Calculated properties

With r²SCAN, we obtain for Cu8Rh in No. 139 a shear modulus of 55 GPa and an elastic modulus (E) of 151 GPa. With HSE06, we obtain for RbCuHfSe3 in P21/m a computed energy gap of 1.23 eV. As measured, RbCuHfSe3 (Cmcm) has a band gap of 1.2 eV (powder, diffuse reflectance). With r2SCAN+rVV10, with independent particles, we obtain for Bi2Ba4I in No. 122 a k_film(365 nm) of 1.42 and a thin-film refractive index (n) at λ = 365 nm of 2.68. With r²SCAN, we obtain for monoclinic Cu2SiS3 a density of 3.99 g/cm³, a ΔE vs. competing phases of 6 meV/atom and an atomization energy per atom of 4.10 eV/atom. Measurements on it find a density of 3.63 g/cm³ (low-temperature).